We ran EAM (force field) on tetragonal Cu2Al5 in I4/mmm, no. 139 (under biaxial strain of -0.75% in the (100) plane) and found that its V/N is 14.3 Å³ per atom. When triclinic N in P-1, no. 2 (+1.5% strain applied along the [010] axis) is calculated with rev-vdW-DF2, the V/N is 20.5 Å³ per atom. We ran PBEsol on tetragonal Mn3Rh in P-4m2, no. 115 and found that its V/N is 11.8 Å³ per atom. We ran EAM (force field) on orthorhombic PtCo2PdNi4 in Pmmm, no. 47 (+0.5% strain applied along the [100] axis) and found that its V/N is 11.8 Å³ per atom. When Fe2P in I4/mcm is calculated with PBEsol, the V/N is 10.8 Å³ per atom. Experimentally, Fe2P (P-62m) has a volume of 11.46 Å³/atom (diffraction). We ran EAM (force field) on cubic TaCo2 in Fd-3m, no. 227 (under biaxial strain of -0.75% in the (001) plane) and found that its V/N is 12.9 Å³ per atom. Measurements on unstrained TaCo2 (Fd-3m) find a volume of 12.59 Å³/atom (diffraction). When trigonal TaTi2SiC4 in P3m1, no. 156 is calculated with HSE06, the V/N is 12.6 Å³ per atom. When orthorhombic Hf2NbTl in Cmcm, no. 63 is calculated with r²SCAN+SOC, the V/N is 20.7 Å³ per atom. We ran SOGGA on hexagonal MnGa2Al6 in P-62m, no. 189 (P-62m configuration, 0% heteroatomic pairs) and found that its V/N is 15.3 Å³ per atom. When orthorhombic YGe3 in Cmcm, no. 63 (at p = 2 GPa) is calculated with HSE06, the V/N is 20.0 Å³ per atom. We ran PBEsol on orthorhombic Pd2Pt6In in Imm2, no. 44 (under biaxial strain of +1.5% in the (100) plane) and found that its V/N is 15.4 Å³ per atom. When SnS in Amm2 is calculated with r²SCAN+rVV10, the V/N is 25.6 Å³ per atom. In the lab, SnS (Pnma) shows a volume of 24.54 Å³/atom (diffraction). When SiSe2 in Ibam is calculated with HSE06+D3, the V/N is 30.0 Å³ per atom. As measured, it has a volume of 28.28 Å³/atom (diffraction). When SC16 GaAs (-3% strain applied along the [111] axis) is calculated with N12, the V/N is 20.3 Å³ per atom. Experiment gives unstrained GaAs (F-43m) a volume of 22.59 Å³/atom (diffraction). We ran HSEsol on TiV4Cr in F-43m and found that its V/N is 13.2 Å³ per atom. We ran LDA on monoclinic BaSrCaLaTe4 in P2/m, no. 10 and found that its V/N is 33.9 Å³ per atom. When orthorhombic HfSn3O8 in Cmmm, no. 65 (under biaxial strain of -1.5% in the (100) plane) is calculated with PBEsol, the V/N is 12.0 Å³ per atom. When Ba5SnS6 in C2/m (-3% biaxial strain in the (100) plane) is calculated with r²SCAN, the V/N is 30.7 Å³ per atom. When tetragonal Co5AlCu in I4mm, no. 107 is calculated with EAM (force field) (remark: doubtful: it relaxed to a cell whose proportions differ from the given one's by over 8%), the V/N is 11.9 Å³ per atom. We ran HSE06 on rhombohedral NaBrF2 in R-3m, no. 166 (at p = 15 GPa) and found that its V/N is 14.0 Å³ per atom. We ran PET-OMat-S (machine-learned potential) on tetragonal Ti3AuIn2 in P4/mmm, no. 123 (under biaxial strain of -1.5% in the (001) plane) and found that its V/N is 18.2 Å³ per atom. When rhombohedral Mg2ScWO6 in R3, no. 146 is calculated with PBEsol, the V/N is 10.8 Å³ per atom. We ran r²SCAN on trigonal InSiO3 in P-31m, no. 162 (-3% strain applied along the [1-100] axis) and found that its V/N is 13.4 Å³ per atom. We ran r²SCAN on hexagonal Cu3Al in P63/mmc, no. 194 (under biaxial strain of -0.75% in the (10-10) plane) and found that its V/N is 12.0 Å³ per atom. We ran LAK on cubic VF3Cl in Pm-3m, no. 221 and found that its V/N is 12.5 Å³ per atom. We ran HSE06 on cubic LaPd2 in Fd-3m, no. 227 and found that its V/N is 20.1 Å³ per atom. We ran rev-vdW-DF2 on orthorhombic Cu2BiSbS2Cl4 in Amm2, no. 38 and found that its V/N is 21.5 Å³ per atom. We ran PET-OMat-S (machine-learned potential) on Ag3AlS4 in Amm2 and found that its V/N is 22.5 Å³ per atom. We ran r²SCAN on alpha-Zn3P2 in P42/nmc and found that its V/N is 18.3 Å³ per atom. Experimentally, it has a volume of 18.59 Å³/atom (diffraction). We ran SOGGA on cubic IrPd3 in Pm-3m, no. 221 and found that its V/N is 14.2 Å³ per atom. We ran r²SCAN on hexagonal YScCO in P63mc, no. 186 and found that its V/N is 15.4 Å³ per atom. When cubic Lu6In2N in Fm-3m, no. 225 is calculated with PET-OMat-S (machine-learned potential), the V/N is 23.5 Å³ per atom.